* VTa3Si4 [Pmm2]: LDA computed band gap 0.0 eV
* ordered TiSi0.5Ge0.5 [Pmma]: PW91 volume 18 Å³ per atom
* ordered Sn0.25Ge0.75Se0.625Te0.375 [Pm]: r2SCAN+rVV10 hole mass (harmonic mean over directions) 0.312 m_e
* ZrGe2N4 [R3m]: GLLB-SC mean electron mass 0.17 electron masses
* Li3Ni2SbO6 [C2/m]: PET-OMat-S (machine-learned potential) volume 10 Å³ per atom [measured: volume = 9.40 Å³/atom (298 K, diffraction)]
* Pd2GeSi [Pmn21], -3% biaxial strain in the (010) plane: PW91 density of states within about 0.2 eV of the Fermi level 0.230 states/eV per atom
* ordered Ba0.5Sr0.5ZrO3 [I-42m]: rigid-ion Morse (force field) volume 15 Å³ per atom
* WHfO5 [Pmn21]: TPSS mean electron mass 0.72 electron masses
* GeSi2C3 [P63mc], -2.4% biaxial strain in the (11-20) plane, other dimensions held: GFN1-xTB (tight binding) mean electron mass 0.60 electron masses
* AlN [F-43m], +1.6% biaxial strain in the (001) plane: PBEsol volume 11 Å³ per atom [measured: unstrained AlN (P63mc): volume = 10.43 Å³/atom (diffraction)]
* B1 NaBr: PBE mean electronic relative permittivity 2.840, long-wavelength refractive index (mean over directions) 1.685, birefringence (extraordinary less ordinary index) 0.000 [measured: electronic permittivity = 2.59, refractive index = 1.615 (n_infinity, electronic long-wavelength limit)]
* HgK6Te4 [P63mc]: PBE volume 42 Å³ per atom
* ordered Mg0.5Zn0.5O [R3m], +2.4% biaxial strain in the (0001) plane, other dimensions held: PBE0@PBE computed smallest direct gap 4.029 eV [measured: Mg0.5Zn0.5O (alloy, P63mc): band gap = 4.5 eV (film)]
* ZnNiLa2Sb4 [P-4m2], -2.4% biaxial strain in the (110) plane: PBEsol strain normal to the (110) plane 1.910 %
* YSc2In2N5 [R-3m]: PBE hole mass (harmonic mean over directions) 0.424 m_e
* KGe3P3 [Pmc21]: LDA longest distance from Ge to its first shell of neighbours 2.508 Å